DFT results

r2SCAN+rVV10 gives TiO(OH)2 (space group Cm, #8) a volume of 9.6 Å³/atom.
r²SCAN predicts that BaMg2(PO4)2 (space group R-3, #148) has a volume of 12.1 Å³/atom.
HSE06 gives B2O3 (space group Fdd2) a volume of 13.0 Å³/atom. Measurements on B2O3 (P3121) find a volume of 9.05 Å³/atom (diffraction).
r²SCAN predicts that Na3Nb2O4 (space group R-3m) has a volume of 12.5 Å³/atom.